Calculated properties

crystal & space group & system & functional & result & lab value \\
\hline
Ba$_{2}$H$_{3}$Cl & P-3m1 & - & HSE & calculated band-gap energy 3.0 eV & - \\
SiNF & Pca2$_{1}$ & - & r²SCAN+D4 & formation energy -2.2 eV per atom & - \\
Na$_{2}$SnSe$_{2}$ & P-3m1 & - & r²SCAN+rVV10 & net magnetic moment μ 0.0 μB/atom & - \\
PdRu(SO4)3 & P-1 & - & r²SCAN & volume per atom 13 Å3/atom & - \\
KBe$_{4}$F$_{9}$ & P-6c2 & - & r²SCAN0 & volume per atom 11 Å3/atom & - \\
Ag$_{2}$YBiS$_{4}$ & R-3m & - & r²SCAN+rVV10 & density 6.21 g/cm³; energy relative to competing phases 14 meV atom⁻¹; cohesive energy per atom 4.13 eV per atom & - \\
LiHfZrN$_{3}$ & R-3m & - & r²SCAN & net magnetic moment μ 0.0 μB/atom & - \\
Li2PtO2 & C2/m & - & r²SCAN & calculated band-gap energy 1.8 eV & - \\
alpha-NaMnO2 & C2/m & - & PBE+U & largest atomic magnetic moment 3.37 Bohr magnetons; magnetization 0.00 T; energy gain of the FM state over the most stable alternative spin configuration -39 meV per magnetic atom & ordered moment 2.92 μB (for Mn, neutron powder diffraction) \\
Cs2PbFe(CN)6 & R-3 & no spin & r²SCAN+rVV10 & density 3.60 g/cm³; cohesive energy per atom 5.44 eV per atom & - \\
iron trigallide & P4$_{2}$/mnm & - & r²SCAN & spin polarisation of the current along its most favourable direction 0.0 %; maximum altermagnetic spin splitting 0.00 eV; avg. altermagnetic splitting ΔE$_{avg}$ 0.000 eV & - \\
NbMoB$_{2}$ & Amm2 & - & r²SCAN & net magnetic moment μ 0.0 μB/atom & - \\
CsLi(BF$_{4}$)$_{2}$ & R-3 & - & HSE & formation energy -3.1 eV per atom & - \\
LiNi$_{2}$Si$_{2}$ & P4/nmm & - & r²SCAN & net magnetic moment μ 0.0 μB/atom & - \\
RbSc(SO$_{4}$)$_{2}$ & P-3 & - & GGA-PBE & volume per atom 16 Å3/atom & - \\
CsBiBr$_{6}$ & R-3 & - & r²SCAN+rVV10 & formation energy -0.8 eV per atom & - \\
KVO(SO$_{4}$)$_{2}$ & P2$_{1}$2$_{1}$2$_{1}$ & - & DD-r²SCANH & DD-r²SCANH E$_{g}$(min. direct) − E$_{g}$(fundamental) 0.00 eV & - \\
Sr$_{2}$Rh$_{3}$Pb$_{2}$ & R-3m & - & r²SCAN & density 9.40 g/cm³; cohesive energy per atom 3.71 eV per atom; density of states at the Fermi energy 0.52 per eV per atom & - \\
UNbO4Cl2 & P-1 & - & r²SCAN+rVV10 & volume per atom 19 Å3/atom & - \\
Hf5CuSn3 & P63/mcm & - & r²SCAN & volume per atom 20 Å3/atom & - \\
Ni$_{4}$RhH$_{4}$ & I4/m & - & r²SCAN & formation energy 0.0 eV per atom & - \\
LaY$_{3}$ & Pm-3m & without spin polarization & r²SCAN & K$_{0}$ 34 GPa & - \\
LuAlCl6 & C2 & - & r²SCAN+rVV10 & density 3.43 g/cm³; energy relative to competing phases 18 meV atom⁻¹; cohesive energy per atom 4.25 eV per atom & - \\
thiospinel CoRh$_{2}$S$_{4}$ & - & double counting: following, kelvin: 600 & PBEsol+DMFT at 600 K & magnetic-ion contribution to the states at the poorer edge of that gap 25 % & - \\
lead sulfide & I4$_{1}$/a & - & GGA-PBE & formation energy -0.4 eV per atom & PbS (Fm-3m): formation enthalpy -100.4 kJ/mol (298 K) \\
Na$_{2}$Au$_{2}$In & P4/mbm & - & r²SCAN & volume per atom 23 Å3/atom & - \\
HgMn(SeCN)4 & I-4 & - & r²SCAN & net magnetic moment μ 0.0 μB/atom & - \\
Co2FeGa & Fm-3m & - & r²SCAN & density 8.86 g/cm³; energy relative to competing phases -14 meV atom⁻¹; cohesive energy per atom 4.49 eV per atom; density of states at the Fermi energy 0.34 per eV per atom & - \\
Na2RaSiO4 & P21 & - & r²SCAN & density 4.96 g/cm³; energy relative to competing phases 45 meV atom⁻¹; cohesive energy per atom 5.08 eV per atom & - \\
YScH3 & Fd-3m & - & r²SCAN & calculated band-gap energy 0.0 eV & - \\
Li$_{4}$Ag$_{3}$Ge & Pmmn & - & r²SCAN & density 5.67 g/cm³; energy relative to competing phases 54 meV atom⁻¹; cohesive energy per atom 2.54 eV per atom; density of states at the Fermi energy 0.27 per eV per atom & - \\
RbGaBr$_{4}$ & I4$_{1}$/a & - & G₀W₀@r²SCAN & calculated E$_{g}$,dir − E$_{g}$ (G0W0, no excitonic effects) 0.00 eV & - \\